{"formula": "tetragonal Ge3C", "sg": "P-4m2", "xc": "GFN1-xTB (tight binding)", "remark": "without LO-TO splitting", "highest phonon wavenumber at q = 0 (without LO–TO splitting) [cm⁻¹]": 442}
{"formula": "α-Sn", "sg": "Fd-3m", "case": "+2% uniaxial strain along [111], other dimensions held", "lab value": "Sn (alpha (diamond cubic), Fd-3m): highest zone-centre phonon 196.7 cm⁻¹ (film, 300 K, Raman mapping)", "xc": "GFN1-xTB (tight binding)", "remark": "without LO-TO splitting", "highest phonon wavenumber at q = 0 (without LO–TO splitting) [cm⁻¹]": 210}
{"formula": "K3AuO", "sg": "Pm-3m", "xc": "PBEsol", "remark": "without LO-TO splitting", "highest phonon wavenumber at q = 0 (without LO–TO splitting) [cm⁻¹]": 241}
{"formula": "CdSeO3", "sg": "R-3c", "xc": "PBEsol", "remark": "without LO-TO splitting", "highest phonon wavenumber at q = 0 (without LO–TO splitting) [cm⁻¹]": 586}
{"formula": "AgMo3", "sg": "P4/mmm", "xc": "EAM (force field)", "remark": "doubtful: it relaxed to a cell whose proportions differ from the given one's by over 8%; without LO-TO splitting", "highest phonon wavenumber at q = 0 (without LO–TO splitting) [cm⁻¹]": 213}
{"formula": "rock salt hafnium(IV) carbide", "sg": "Fm-3m", "case": "at 16 GPa", "xc": "PBE", "remark": "without LO-TO splitting", "highest phonon wavenumber at q = 0 (without LO–TO splitting) [cm⁻¹]": 482}
{"formula": "B2 cobalt monoaluminide", "sg": "Pm-3m", "xc": "r²SCAN", "remark": "without LO-TO splitting", "highest phonon wavenumber at q = 0 (without LO–TO splitting) [cm⁻¹]": 350}
{"formula": "rock salt baria", "sg": "Fm-3m", "case": "at 6 GPa", "lab value": "BaO (Fm-3m) at ambient pressure: highest zone-centre phonon 146 cm⁻¹ (infrared TO mode)", "xc": "LDA", "remark": "without LO-TO splitting", "highest phonon wavenumber at q = 0 (without LO–TO splitting) [cm⁻¹]": 139}
{"formula": "D022 titanium trialuminide", "sg": "I4/mmm", "xc": "PET-OMAD-S (machine-learned potential)", "remark": "without LO-TO splitting", "highest phonon wavenumber at q = 0 (without LO–TO splitting) [cm⁻¹]": 334}
{"formula": "hexagonal TaAl5", "sg": "P6322", "xc": "PBEsol", "remark": "without LO-TO splitting", "highest phonon wavenumber at q = 0 (without LO–TO splitting) [cm⁻¹]": 378}
{"formula": "hcp scandium", "sg": "P63/mmc", "case": "-1.5% uniaxial strain along [0001]", "lab value": "unstrained Sc (P63/mmc): highest zone-centre phonon 230.5 cm⁻¹ (inelastic neutron scattering)", "xc": "PET-OMAD-S (machine-learned potential)", "remark": "without LO-TO splitting", "highest phonon wavenumber at q = 0 (without LO–TO splitting) [cm⁻¹]": 205}
{"formula": "tetragonal Ti2HfCN2", "sg": "I4/mmm", "xc": "MACE-MPA-0 (machine-learned potential)", "remark": "without LO-TO splitting", "highest phonon wavenumber at q = 0 (without LO–TO splitting) [cm⁻¹]": 565}
{"formula": "CuAu-ordered GaAlN2", "xc": "PBEsol", "remark": "without LO-TO splitting", "highest phonon wavenumber at q = 0 (without LO–TO splitting) [cm⁻¹]": 688}
{"formula": "TaSiB2", "sg": "R-3m", "xc": "PET-MAD-S 1.6 (machine-learned potential)", "remark": "without LO-TO splitting", "highest phonon wavenumber at q = 0 (without LO–TO splitting) [cm⁻¹]": 576}
{"formula": "rhombohedral lithium nitrate", "sg": "R-3c", "lab value": "highest zone-centre phonon 1385 cm⁻¹ (single crystal, polarized Raman spectroscopy)", "xc": "PET-OMAD-S (machine-learned potential)", "remark": "without LO-TO splitting", "highest phonon wavenumber at q = 0 (without LO–TO splitting) [cm⁻¹]": 1384}
{"formula": "O3-NaRhO2", "xc": "PBEsol", "remark": "without LO-TO splitting", "highest phonon wavenumber at q = 0 (without LO–TO splitting) [cm⁻¹]": 517}
{"formula": "B1 common salt", "case": "at 6 GPa", "lab value": "NaCl (Fm-3m): highest zone-centre phonon 164 cm⁻¹ (film, far-infrared transmission)", "xc": "LDA", "remark": "without LO-TO splitting", "highest phonon wavenumber at q = 0 (without LO–TO splitting) [cm⁻¹]": 254}
{"formula": "rutile SnO2", "sg": "P42/mnm", "case": "-2% biaxial strain in the (001) plane", "lab value": "unstrained SnO2 (rutile, P42/mnm): highest zone-centre phonon 779.2 cm⁻¹ (powder, Raman)", "xc": "PBEsol", "remark": "without LO-TO splitting", "highest phonon wavenumber at q = 0 (without LO–TO splitting) [cm⁻¹]": 770}
{"formula": "hexagonal WVN2", "sg": "P-6m2", "xc": "PBEsol", "remark": "without LO-TO splitting", "highest phonon wavenumber at q = 0 (without LO–TO splitting) [cm⁻¹]": 637}
{"formula": "PbSe2", "sg": "P42/mnm", "xc": "PBEsol", "remark": "without LO-TO splitting", "highest phonon wavenumber at q = 0 (without LO–TO splitting) [cm⁻¹]": 164}
{"formula": "rhombohedral Ti3W3Al2", "sg": "R32", "xc": "EAM (force field)", "remark": "without LO-TO splitting", "highest phonon wavenumber at q = 0 (without LO–TO splitting) [cm⁻¹]": 361}
{"formula": "xenotime yttrium(III) phosphate", "sg": "I41/amd", "lab value": "highest zone-centre phonon 1056 cm⁻¹ (295 K, micro-Raman)", "xc": "PBEsol", "remark": "without LO-TO splitting", "highest phonon wavenumber at q = 0 (without LO–TO splitting) [cm⁻¹]": 1031}
{"formula": "CaF2-type PtGa2", "case": "+3.38% shear strain between [110] and [001]", "xc": "PET-OMat-S (machine-learned potential)", "remark": "without LO-TO splitting", "highest phonon wavenumber at q = 0 (without LO–TO splitting) [cm⁻¹]": 152}
{"formula": "VAs", "sg": "P63/mmc", "xc": "PBEsol", "remark": "without LO-TO splitting", "highest phonon wavenumber at q = 0 (without LO–TO splitting) [cm⁻¹]": 310}